{"formula": "BaZnAsF", "sg": "P4/nmm", "xc": "LDA", "remark": "without LO-TO splitting", "highest optical phonon frequency at Γ [cm⁻¹]": 286}
{"formula": "LiBaAs (lithium barium arsenide)", "sg": "P63/mmc", "xc": "PET-OMat-S (machine-learned potential)", "remark": "without LO-TO splitting", "highest optical phonon frequency at Γ [cm⁻¹]": 327}
{"formula": "thortveitite-type Sc2Ge2O7", "sg": "C2/m", "xc": "SevenNet-0 (machine-learned potential)", "formation energy per atom [eV/atom]": -2.59}
{"formula": "HfTiCN", "sg": "P-6m2", "xc": "PBEsol", "near-Fermi-level density of states (DOS, window half-width ≈ 0.2 eV) [states/eV per atom]": 0.319, "GH [GPa]": 119.3, "Hill Young's modulus EH [GPa]": 310.3, "elastic stiffness constant C11 [GPa]": 495.3, "elastic stiffness constant C12 [GPa]": 154.2, "elastic stiffness constant C13 [GPa]": 124.2}
{"formula": "Ca2HfZrSb2P2", "sg": "P2/m", "xc": "PET-MAD-S 1.6 (machine-learned potential)", "transverse acoustic velocity vT in polycrystalline form [km/s]": 2.858, "elastic Debye temperature θD [K]": 324.0}
{"formula": "WSSe", "sg": "R3m", "case": "+1.5% biaxial strain in the (0001) plane", "xc": "r2SCAN+D3(BJ)", "remark": "without LO-TO splitting", "highest optical phonon frequency at Γ [cm⁻¹]": 418, "experimental value": "WSSe (P3m1): highest zone-centre phonon = 422 cm⁻¹ (film, 1 layer, 10 K, Raman)"}
{"formula": "GeSi3C4", "sg": "P-4m2", "case": "+3% uniaxial strain along [001]", "xc": "r2SCAN", "lattice parameter along the a axis [Å]": 3.097, "cell length c [Å]": 9.076, "ρ_calc [g/cm3]": 3.908, "mean distance to the closest neighbouring atom [Å]": 1.910, "shortest center-to-vertex distance in the Ge coordination polyhedron [Å]": 1.969, "d_max from Ge to its first coordination shell [Å]": 1.969}
{"formula": "intermetallic TiW", "sg": "P4/nmm", "xc": "PET-OMAD-S (machine-learned potential)", "GH [GPa]": 51.47, "Hill Young's modulus EH [GPa]": 139.6, "elastic stiffness constant C11 [GPa]": 256.6, "elastic stiffness constant C12 [GPa]": 135.9, "elastic stiffness constant C13 [GPa]": 126.5, "elastic stiffness constant C33 [GPa]": 190.1}
{"formula": "Ti2S3Se", "sg": "C2/m", "xc": "r2SCAN+D3(BJ)-ATM", "mean atomic volume [A^3/atom]": 20.0}
{"formula": "ordered SrSe0.25Te0.75", "sg": "Cmmm", "xc": "PBEsol", "n∞ (orientational average)": 2.466}
{"formula": "Pb3CdSnS5 (lead cadmium tin sulfide)", "sg": "R3m", "xc": "PBEsol", "remark": "without LO-TO splitting", "highest optical phonon frequency at Γ [cm⁻¹]": 241}
{"formula": "Ca2CdZn3Se6 (calcium cadmium zinc selenide)", "sg": "P3m1", "xc": "TASK", "directional harmonic mean hole mass ⟨1/mh*⟩⁻¹ [m0]": 0.607}
{"formula": "Ga5N3As2", "sg": "R3m", "case": "P = 2.5 GPa", "xc": "MACE-MPA-0 (machine-learned potential)", "remark": "without LO-TO splitting", "highest optical phonon frequency at Γ [cm⁻¹]": 594}
{"formula": "Mg2ZnCd3Se3Te3", "sg": "Cm", "xc": "r2SCAN", "mean atomic volume [A^3/atom]": 30.1}
{"formula": "HfPb3O8 (hafnium lead oxide)", "sg": "Immm", "xc": "r2SCAN", "average distance from Hf to its 6 nearest neighbors [Å]": 2.095}
{"formula": "Ge3C", "sg": "P63mc", "xc": "PBEsol", "incompressibility [GPa]": 95}
{"formula": "GaAl3N2P2", "sg": "Cmm2", "xc": "HSE06", "elastic Debye temperature θD [K]": 632.1}
{"formula": "Ga2TaAsO8", "sg": "Cmmm", "xc": "SevenNet-l3i5 (machine-learned potential)", "mean atomic volume [A^3/atom]": 10.7}
{"formula": "MgZn3S3Se", "sg": "P3m1", "xc": "LDA", "formation energy per atom [eV/atom]": -0.98}
{"formula": "BiSbTe3", "sg": "P2/m", "xc": "MACE-MPA-0+D3(BJ) (machine-learned potential)", "mean atomic volume [A^3/atom]": 32.8}
{"formula": "Cu2B2S3Se", "sg": "C2", "xc": "r2SCAN", "shortest center-to-vertex distance in the Cu coordination polyhedron [Å]": 2.252, "d_max from Cu to its first coordination shell [Å]": 2.376}
{"formula": "NaBrF2", "sg": "P63/mmc", "xc": "LDA", "electron effective mass m* [m0]": 0.78}
{"formula": "BaSrSi (barium strontium silicide)", "sg": "Pnma", "xc": "LDA", "incompressibility [GPa]": 32}
{"formula": "CsVCl6 (cesium vanadium chloride)", "sg": "R-3", "xc": "PBEsol", "remark": "doubtful", "electron effective mass m* [m0]": 2.15}